Benchmark for MgEr (Pm-3m)

Lattice constant a: calculated: DFT (PBEsol) 3.793 Å | experiment: 3.748 Å (CsCl type); 3.737 Å (powder, diffraction)
Volume: calculated: MACE-MPA-0 (machine-learned potential) 26.66 Å³/atom; DFT (PBEsol) 27.28 Å³/atom; r2SCAN meta-GGA 26.57 Å³/atom; PET-OMat-S (machine-learned potential) 26.51 Å³/atom; DFT (PBE) 26.67 Å³/atom | experiment: 26.54 Å³/atom (diffraction); 26.49 Å³/atom (diffraction)